Simulation summary

rock-salt PbTe (Fm-3m), (001) surface, 12.9 Å film / TPSS (remark: doubtful: the k-points may have missed a band edge, or a crossing of bands) / valence band maximum below the vacuum level 4.58 eV; vs measured: PbTe (Fm-3m): ionisation energy = 5 eV (sum of gap and electron affinity)
In2Ga2S3Se (Pm) / HSEsol / theoretical largest energy gap near the Fermi level 2.392 eV / theoretical energy gap between occupied and unoccupied states 2.392 eV
monoclinic Sn$_{6}$Ge$_{3}$PbSi$_{2}$ (C2, monoclinic) / PET-OMAD-S (machine-learned potential) / average volume per atom 29.3 A^3/atom
trigonal AlB$_{2}$P$_{3}$ (P3m1, trigonal), (11$\bar{2}$0)-oriented surface, thickness t = 6.8 Å / PBE / surface energy γ 0.86 J/m2
hexagonal IrRhCu$_{6}$ intermetallic (P$\bar{6}$m2, hexagonal), neutral Rh-on-Cu antisite defect (site 1 of 2), 24-atom host supercell / r2SCAN+rVV10 / density of states within about 0.4 eV of the Fermi energy 0.837 states/eV per atom
orthorhombic rhodium iridium oxide RhIrO$_{4}$ (Cmmm, orthorhombic), (010)-oriented surface, thickness t = 6.4 Å / PBE / density of states within about 0.2 eV of the Fermi energy 0.635 states/eV per atom
SrAl2Si2 (P-3m1), (11-20) surface, 4.2 Å film / PBE / mean nearest-neighbor separation 2.604 angstrom / z$_{max}$ − z$_{min}$ of the slab's atomic positions 2.381 angstrom / shortest interatomic contact 2.462 angstrom
rhombohedral nickel tin antimonide NiSnSb$_{2}$ (R3m, rhombohedral), (11$\bar{2}$0)-oriented surface, thickness t = 6.3 Å / r2SCAN (remark: doubtful: it includes the strain energy of another functional's geometry) / surface energy γ 0.38 J/m2
orthorhombic ordered ZrGa$_{0.25}$Al$_{0.75}$ (Pmmm, orthorhombic) / AM05 (remark: doubtful: it includes the strain energy of another functional's geometry) / ΔE$_{f}$ -0.48 eV/atom
rhombohedral ordered Mg$_{0.5}$Zn$_{0.5}$O (R$\bar{3}$m, rhombohedral) / TPSS / theoretical direct gap E$_{g}$,dir 3.261 eV; vs measured: Mg0.5Zn0.5O (alloy, P63mc): band gap = 4.5 eV (film)
MgCd3Se2Te2 (P3m1), (11-20) surface, 11.3 Å film / PBEsol / electron affinity 4.13 eV
Sn$_{2}$Ge$_{2}$H, 2D form, Cl-terminated in place of the outermost H / PBE+D3(BJ) / theoretical energy band gap 0.00 eV